First-principles data

crystal & space group & system & functional & remark & result & measured \\
\hline
ZrTiCo$_{6}$Al$_{4}$ & I4/mmm & - & GGA-PBEsol & - & heat of formation -0.50 eV per atom & - \\
Rh2InSn3 & Fmm2 & - & r²SCAN & - & heat of formation -0.38 eV per atom & - \\
Ta$_{10}$MoW & C2/m & - & GGA-PBEsol & without LO-TO splitting & maximum zone-center phonon frequency (no LO-TO splitting) 201 cm^-1 & - \\
NaSbSe$_{2}$ & R$\bar{3}$m & -1.5% equibiaxial strain in (11$\bar{2}$0) & r²SCAN & - & softest optical mode frequency at q = 0 (negative if unstable) 43.88 cm^-1 & - \\
Hf$_{2}$ZrTa$_{3}$Ti$_{6}$ & Cmmm & lattice fixed to that of Hf$_{2}$ZrTa$_{3}$Mn$_{6}$ & r²SCAN & - & average nearest-neighbor distance ⟨d$_{NN}$⟩ 2.645 Å; ⟨d$_{NN}$⟩ (Ti site, 14-fold coordination) 2.864 Å & - \\
ScAgSn & P-6m2 & on the lattice of ScAgGa & r²SCAN & - & electronic density of states near the Fermi level (within about 0.2 eV) 0.490 states/eV per atom; mean carrier speed at the Fermi energy 5.175 10⁵ m/s; intraband plasma frequency ω$_{p}$ (isotropic average) 4.636 eV; Drude ħω_p (ab-plane component) 4.069 eV; free-carrier plasma energy in the c direction 5.601 eV; (ρλ)_avg over directions 13.91 10⁻¹⁶ Ω m² & - \\
Be3Hg2ZnSe6 & P3m1 & - & GGA-PBEsol & - & heat of formation -0.47 eV per atom & - \\
Ba$_{2}$NI & R$\bar{3}$m & - & SG4 & without LO-TO splitting & maximum zone-center phonon frequency (no LO-TO splitting) 330 cm^-1 & - \\
TiAl3-type VPt$_{3}$ & - & ε = +1.5% along [110], all other strain components zero & HSE & without LO-TO splitting & maximum zone-center phonon frequency (no LO-TO splitting) 209 cm^-1 & - \\
LuZrTi$_{2}$P$_{2}$ & I4mm & +1.5% equibiaxial strain in (001) & HSE & - & calculated electronic band gap 0.00 eV & - \\
NiPtAs2 & P-3m1 & - & r²SCAN & - & mass density 10.56 g/cm3; average nearest-neighbor distance ⟨d$_{NN}$⟩ 2.497 Å; lattice parameter along the a axis 3.745 Å; c-axis length 5.225 Å; ⟨d$_{NN}$⟩ (As site, 6-fold coordination) 2.528 Å & - \\
Al2AsSb & Pmn21 & at 3 GPa & LDA & - & calculated electronic band gap 0.66 eV & - \\
Ni$_{3}$Sn & I4/mmm & - & GGA-PBEsol & - & average volume per atom 12.4 Å³ per atom & Ni3Sn (Fm-3m): volume = 13.37 Å³/atom (diffraction) \\
Cd$_{2}$MnI$_{5}$Cl & Cm & ε = +3% along [100], all other strain components zero & r²SCAN & - & net magnetic moment μ 0.56 μ_B/atom & - \\
Hg2Zn3S2Te3 & R3m & - & SCAN+rVV10 & - & calculated electronic band gap 0.00 eV & - \\
Pt$_{3}$Mg$_{2}$Cu & P$\bar{3}$m1 & - & r²SCAN & - & heat of formation -0.44 eV per atom & - \\
La$_{4}$Cd$_{3}$Ga & R$\bar{3}$m & - & GGA-PBEsol & - & average volume per atom 28.0 Å³ per atom & - \\
LaGaSe2 & Pmc21 & - & GGA-PBEsol & - & Debye characteristic temperature from elastic data 284.6 K & - \\
Zn$_{2}$Al & Cmmm & - & HISS & - & average volume per atom 15.5 Å³ per atom & - \\
PdSe$_{2}$Br$_{2}$Cl$_{4}$ & P$\bar{1}$ & at a pressure of 2 GPa & HSE06+D3 & doubtful: it relaxed to a cell whose proportions differ from the given one's by over 8% & average volume per atom 26.0 Å³ per atom & - \\
Sr$_{2}$BiBr$_{2}$ & I4/mmm & - & GAM & without LO-TO splitting & maximum zone-center phonon frequency (no LO-TO splitting) 156 cm^-1 & - \\
LuAgO$_{2}$ & P6$_{3}$/mmc & - & r2SCAN+D3(BJ) & - & static dielectric constant κ 10.2 & - \\
Cu$_{2}$Au & Immm & lattice fixed to that of Pd$_{2}$Au & GGA-PBEsol & - & λ$_{e}$-ph 0.254; electron MFP at room temperature 18.91 nm & - \\
LaFe2C2 & I4/mmm & +4.5% biaxial strain in the (001) plane, other dimensions held & r²SCAN & without LO-TO splitting & maximum zone-center phonon frequency (no LO-TO splitting) 547 cm^-1 & - \\
Mg$_{2}$Sn$_{2}$Se$_{3}$Te & Cm & - & GGA-PBEsol & - & mean Mg–neighbor distance (6 nearest neighbors) 2.860 Å & - \\
ScAuS$_{2}$ & R3m & - & vdW-DF3-opt1 & - & m$_{e}$* 0.41 m₀ & - \\
WSSe & P$\bar{3}$m1 & -1.6% equibiaxial strain in (0001) & PBEsol on HSE06 bands+SOC & - & μ$_{n}$ (directional avg., T = 300 K) 254.2 cm²/Vs; electron mobility μ$_{n}$ (avg. in strained plane, T = 300 K) 248.0 cm²/Vs; mobility of electrons along the normal to the strained plane at room temperature 266.4 cm²/Vs; one-third of the trace of the hole mobility tensor at room temperature 232.2 cm²/Vs; average hole mobility in the strained plane at room temperature 272.3 cm²/Vs & - \\
AgRb$_{2}$GaF$_{6}$ & P$\bar{3}$m1 & - & HSE & - & calculated electronic band gap 5.04 eV & - \\
YGa$_{2}$AlAs$_{4}$ & I$\bar{4}$2m & - & PET-OMAD-S (machine-learned potential) & - & bulk modulus K 60 GPa & - \\
C3ClN & P21/m & - & HSE06+D3 & - & average volume per atom 18.9 Å³ per atom & - \\
LaScCuSi2 & I-4m2 & - & PET-MAD-S 1.6 (machine-learned potential) & - & softest optical mode frequency at q = 0 (negative if unstable) 78.65 cm^-1 & - \\
Cu2VTeS3 & Cm & -0.75% biaxial strain in the (001) plane & revTPSS & - & electronic density of states near the Fermi level (within about 0.2 eV) 0.564 states/eV per atom & - \\